Computed values

| Formula | Space group | System | Method | Remark | Result | expt. |
|---|---|---|---|---|---|---|
| Ca2Pd3Al4Ge | P-4m2 | - | PET-OMat-S (machine-learned potential) | - | modulus of rigidity (Hill average) 15.84 GPa; Hill Young's modulus EH 44.49 GPa; c11 93.24 GPa; c12 57.75 GPa; c13 75.96 GPa; c33 108.0 GPa | - |
| ordered Mg₀.₅Cd₀.₅HfBi | Cmcm | - | DFT-PBEsol | - | volume per atom 24 Å³ per atom | - |
| SrPdSb | P63/mmc | Bi substituting for Sb, 1 in 8 | DFT-HSE06 | - | electronic density of states near the Fermi level (within about 0.4 eV) 0.668 states/eV per atom | - |
| In₂NP | P3m1 | neutral hydrogen interstitial, simulation box of 32 atoms | DFT-r2SCAN | - | calculated electronic gap between occupied and empty levels 0.000 eV | - |
| V3Cr5 | Im-3m | neutral V-on-Cr antisite (next to 2 Cr and 6 V), 32-atom cell, Cr-rich | DFT-PBEsol | - | E_f 0.3 eV | - |
| In₂AlN₃ (indium aluminum nitride) | I4̄m2 | (100) surface, t_film = 10.1 Å | HSE12 | - | ionization energy 6.0 eV | - |
| Ru-Co-Al compound Ru₂CoAl₃ | P3̄m1 | nickel dopant on a ruthenium site, 1/12 substitution | MACE-MPA-0 (machine-learned potential) | - | substitution energy -0.1 eV | - |
| Rb₃PdF₅ (rubidium palladium fluoride) | P4/mbm | bromine dopant on a fluorine site (next to 4 Rb), 1/20 substitution | DFT-PBEsol | - | substitution energy 2.0 eV | - |
| Mg-Y-Au compound Mg₄YAu₅ | P4/mmm | cadmium dopant on a magnesium site (next to 8 Au and 6 Mg), 1/16 substitution | DFT-r2SCAN | - | substitution energy 0.7 eV | - |
| NiAs-type titanium monosulfide | - | - | DFT-PBEsol | - | unit-cell parameter a 3.206 Å; length of lattice vector c 6.409 Å | a = 3.299, c = 6.38 Å (diffraction) |
| Hf₂NbS₃Te₃ | P3m1 | bismuth dopant on a niobium site, 1/4 substitution | rVV10 | - | electronic density of states near the Fermi level (within about 0.4 eV) 0.382 states/eV per atom | - |
| SnZrO₃ (tin zirconium oxide) | R3̄ | neutral tin vacancy defect, 40-site supercell, all Δμ = 0 relative to the elemental phases | DFT-HSE06 | doubtful: it includes the strain energy of another functional's geometry | E_f 3.9 eV | - |
| Hf3P | Cmcm | neutral P vacancy, 24-atom cell, Hf-rich | DFT-PBEsol | - | E_f 1.4 eV | - |
| NbWGeSi3 | P4mm | - | DFT-PBEsol | - | electronic density of states near the Fermi level (within about 0.4 eV) 0.255 states/eV per atom | - |
| W₂MoS₄Se₂ | P6̄m2 | bismuth dopant on a molybdenum site, 1/4 substitution | DFT-PBEsol | doubtful: it includes the strain energy of another functional's geometry | substitution energy 6.3 eV | - |
| Sr2CaCu2 | P4/mbm | neutral Ar interstitial, 30-atom cell, from the pure elements | DFT-HSE06 | doubtful: it includes the strain energy of another functional's geometry | E_f 2.9 eV | - |
| ordered Mg₀.₂₅Hg₀.₁₂₅Zn₀.₆₂₅S | P3m1 | neutral zinc vacancy defect (site 3 of 5), simulation box of 64 atoms | r²SCAN+D4 | doubtful: the cell isn't fully relaxed | net μ_spin per cell 2 μB; largest local magnetic moment (spin contribution) 0.299 μB | - |
| AlIn2Se3 | P1 | sheet, 2 layers | rev-vdW-DF2 | - | ionization energy 5.9 eV | - |
| ordered Sr₀.₅Ca₀.₅AgAs | P3̄m1 | - | PET-OMAD-S (machine-learned potential) | - | heat of formation -0.8 eV/atom | - |
| Ta-Ru compound Ta₂Ru | P4/mmm | (101) surface, t_film = 12.1 Å | DFT-r2SCAN | - | calculated band gap 0.0 eV | - |
| Tb2NiAs2 | P63/mmc | Ag substituting for Ni, 1 in 6 | DFT-r2SCAN | - | substitution energy 0.9 eV | - |
| CoRhAs₂P₂ | Pc | - | TPSS | - | strong-absorption onset (α = 10 μm⁻¹) 0.977 eV; spectral reflectance at 589 nm 49.85 %; real part of the complex refractive index at 589 nm 5.201; imaginary refractive index (589 nm) 1.741; real part of the complex refractive index at 193 nm 1.482; imaginary refractive index (193 nm) 2.529 | - |
| Gd₂SiO₅ (gadolinium oxyorthosilicate) | P2₁/c | fluorine dopant on an oxygen site (site 2 of 5), 1/20 substitution | DFT-PBEsol | - | net μ_spin per cell 55 μB; largest local magnetic moment (spin contribution) 6.780 μB | - |
| FeWO₄Cl | P4/nmm | - | PBEsol+DMFT | not the ground state | largest paramagnetic-state d-shell local moment at long times 4.669 μB; largest instantaneous d-shell moment m_inst 4.701 μB | - |